Calculated properties

According to r2SCAN, the (100) surface of AcAsS [Pnma] has a surface energy of 0.67 J/m2.
According to r2SCAN+rVV10, CsMgSb [P4/nmm] has a mean surface energy of the equilibrium shape of 0.31 J/m², a share of the equilibrium shape on its main form of face of 53 %, a flatness of the equilibrium shape of 2.75, an elongation of the equilibrium shape of 1, a sphericity of the equilibrium shape of 0.79 and a formation energy of a 5 nm particle of -0.651 eV per atom.
According to r2SCAN, HfGe [Pnma] has a shear modulus of 73 GPa and a Young's modulus of 185 GPa.
According to r2SCAN, Y8Al3N6 [P-3m1] has a net moment of 0.00 μB/atom.
At the r2SCAN+rVV10 level, V_N× in Sr₂PaN₃ [C2/m] shows a change of the net moment by a vacancy of 0.00 μB.
As measured, CaZrO3 (Pnma) has a formation enthalpy of -1776 kJ/mol (powder, 298.15 K, hydrofluoric acid solution calorimetry). According to HSE06, CaZrO3 [R3c] has an energy of formation of -3.42 eV/atom.
According to HSE06, MoGaAl [Fdd2] has a density of 7.09 g/cm³ and an energy above competing phases of 129 meV/atom.
At the r2SCAN level, NiIr₃Si₄ [P2₁/m] shows an energy of formation of -0.68 eV/atom.
According to r2SCAN, CaAgSF [Pccm] has a density of 4.78 g/cm³, an energy above competing phases of 21 meV/atom and a cohesive energy of 4.42 eV/atom.
According to r2SCAN+rVV10, RbSrBi(103) surface [P4/nmm] has a surface energy of 0.34 J/m2.
According to r2SCAN, FeCoSi [Pnma] has a density of 7.17 g/cm³, an energy above competing phases of 130 meV/atom, a cohesive energy of 4.94 eV/atom and a states at Fermi level of 0.63 per eV per atom.
At the r2SCAN level, gadolinium ruthenate (Gd₂Ru₂O₇) [Fd3̄m] shows a shear modulus of 92 GPa and a Young's modulus of 240 GPa.
At the r2SCAN level, the (111) surface of PbCd5O4(BO3)2 [Pnma] shows a surface energy of 0.99 J/m2.
At the r2SCAN+rVV10 level, AlIrI₂Br₄ [C2/c] shows a bulk modulus of 22 GPa.
At the r2SCAN level, CuBe₂P₂N₅ [Cmc2₁] shows an electronic permittivity by r2SCAN of 5.06.
According to r2SCAN, scandium monogermanide (ScGe) [Cmcm] has an energy of formation of -0.90 eV/atom.
According to HSE06, MnMoN₂ [Pbcm] has a calculated least direct gap of 1.65 eV.
At the r2SCAN level, Ho₂Ni₂Cu(011) surface [Immm] (non-spin-polarized) shows a work function of 2.99 eV.
According to r2SCAN+rVV10, BaTa₁₆Re₆Sb₄ [P4/mmm] has a bulk modulus of 145 GPa.
At the r2SCAN level, Ni9Au2O13 [Cm] shows a shear modulus of 33 GPa and a Young's modulus of 90 GPa.
At the PBEsol level, TaRu₃ [Pm3̄m] shows a shear modulus of 146 GPa and a Young's modulus of 378 GPa.
According to r2SCAN+U, Tl₂Ba₅Mn₅(SO₄)₁₂ [P2] has a calculated band gap with spin-orbit coupling of 1.97 eV.
According to r2SCANh, Mg₈Nb₇O₂₃(SO₄)N [Pm] has a density of 3.78 g/cm³ and an energy above competing phases of 125 meV/atom.
According to r2SCAN+rVV10, Tl₃Zn₂Ta₃O₁₄ [R3̄m] has a bulk modulus of 160 GPa.